compound  symmetry  case  method  remark  result  measured
MgRh4ZnTe2  P4mm  -  r²SCAN  -  shear modulus 22 GPa; elastic modulus 56 GPa  -
FeGe2  I4/mcm  -  r²SCAN  -  shear modulus 88 GPa; elastic modulus 212 GPa  -
Cu4S3  P21212  (011) surface  r²SCAN  -  electron work function 5.61 eV  -
RhZn3TlSe5  P3m1  -  HSE06  -  theoretical Eg (direct) 2.20 eV; theoretical Eg^SOC 1.38 eV; mass per unit volume 6.46 g/cc  -
RhScCa2O6  P21/c  -  r²SCAN  -  ΔEf -2.58 eV atom⁻¹  -
ZnGe2I6  Pm  Ga-for-Ge substitution  r2SCAN+rVV10, against HSE06's band edges  relaxed again to a c axis 6% shorter than its try's  depth ΔE of the deepest defect level from the closer of Ec and Ev 1.05 eV; donor ionization energy 1.73 eV; acceptor ionisation energy (EA − EV) 1.05 eV  -
hexagonal ReB2  P63/mmc  -  r²SCAN  -  shear modulus 291 GPa; elastic modulus 686 GPa  shear modulus = 273 GPa (hexagonal ReB2 type, 295 K, resonant ultrasound spectroscopy), Young's modulus = 661 GPa (hexagonal ReB2 type, 295 K, resonant ultrasound spectroscopy)
ZnMg2O3  C2/m  -  HSE06  -  theoretical Eg (direct) 5.33 eV  -